Formula	Symmetry	System	Functional	Remark	Result	measured
CaFeOS	P63mc	-	GGA-PBEsol	not the ground state	lattice constant a 3.726 Å; lattice constant c 10.89 Å	a = 3.752, c = 11.384 Å (6 K, neutron diffraction)
6H-SiC	-	B atom occupying a Si lattice site (B_{Si}) (site 3 of 3), 1 out of 24	GGA-PBE	-	lattice constant a 3.086 Å; lattice constant c 15.16 Å; mean distance from the doped site to its 4 nearest neighbours 1.771 Å; change in volume per atom -1.370 %	-
B2 AuZn	-	-	GGA-PBE	-	lattice constant a 3.187 Å; density 13.46 g/cm³; mean distance to the nearest neighbour 2.760 Å; shortest distance between two atoms 2.760 Å	a = 3.151 Å (single crystal, 286 K, X-ray diffraction)
ordered Ge0.25Si0.75O2	Cmmm	B atom occupying a Si lattice site (B_{Si}) (site 2 of 2), 1 out of 6	GGA-PBE	-	lattice constant a 6.149 Å; lattice constant b 6.213 Å; lattice constant c 5.430 Å; mean distance from the doped site to its 6 nearest neighbours 1.957 Å; change in volume per atom 2.315 %	-
NbWAlC	P-6m2	-	GGA-PBE	-	lattice constant a 3.073 Å; lattice constant c 13.69 Å	-
Hf3GeO8	P-43m	Zr atom occupying a Hf lattice site (Zr_{Hf}), dopant: Zr, 16.7%	GGA-PBE	-	lattice constant a 5.081 Å; mean distance from the doped site to its 8 nearest neighbours 2.236 Å; change in volume per atom 0.236 %	-
ordered Ga0.8Al0.2P0.8As0.2	Cm	-	r²SCAN	-	lattice constant a 12.89 Å; lattice constant b 3.887 Å; lattice constant c 9.518 Å	-
Ge2Si5	Imm2	As atom occupying a Ge lattice site (As_{Ge}) (site 4 of 4), 1 out of 8	r²SCAN	-	lattice constant a 3.880 Å; lattice constant b 3.884 Å; lattice constant c 38.51 Å; mean distance from the doped site to its 4 nearest neighbours 2.431 Å; change in volume per atom -0.289 %	-